Simulation summary

[r2SCAN+rVV10] Sn2TeSe4S2 [#5]: calculated VBM–CBM gap = 0.60 eV
[rev-vdW-DF2] palmierite-type Sr3V2O8: calculated VBM–CBM gap = 3.50 eV [measured: band gap = 3.45 eV (powder, 295 K, UV-visible diffuse reflectance)]
[DFT-LDA] Rb2SeBr4 [I4/mmm], +2% biaxial strain in the (110) plane: calculated VBM–CBM gap = 1.64 eV
[HSE06 hybrid DFT] Ga4Al2BAs7 [R3m]: calculated VBM–CBM gap = 0.69 eV
[v2-sregTM] HfZr4Au [#123]: calculated VBM–CBM gap = 0.00 eV
[DD-RSH-CAM] Rb2NbSeCl5 [I4mm]: calculated VBM–CBM gap = 3.92 eV
[r2SCAN meta-GGA] Zr2SnN [#160]: calculated VBM–CBM gap = 0.00 eV
[HSE06 hybrid DFT] rhombohedral Sb [R-3m], +1% biaxial strain in the (11-20) plane, other dimensions held: calculated VBM–CBM gap = 0.00 eV [measured: unstrained Sb (amorphous): band gap = 0.1 eV]
[PBE0] SrAgSb [#194] (remark: doubtful): calculated VBM–CBM gap = 1.16 eV
[HSE06 hybrid DFT] Cd4ZnS3Se2 [#44]: calculated VBM–CBM gap = 1.74 eV
[SG4] PdCu4In [#65]: calculated VBM–CBM gap = 0.00 eV
[LDA (VWN)] Pd3Zn [#221], +0.75% biaxial strain in the (001) plane: calculated VBM–CBM gap = 0.00 eV